{"formula": "Hf3Ge2", "sg": "P4/mbm", "case": "cadmium-on-germanium substitution, 1/12 substitution", "xc": "r²SCAN", "lattice parameter a [Å]": 7.175, "c-axis lattice parameter [Å]": 3.684, "average of the 9 shortest interatomic distances from the doping site [Å]": 2.856, "per-atom volume change ΔV/V0 [%]": 1.153}
{"formula": "alpha-Na2UO4", "measured": "a = 9.762, b = 5.729, c = 3.496 Å (295 K, on the paper's own axes)", "xc": "GGA-PBEsol", "lattice parameter a [Å]": 5.687, "unit-cell parameter b [Å]": 9.756, "c-axis lattice parameter [Å]": 3.494}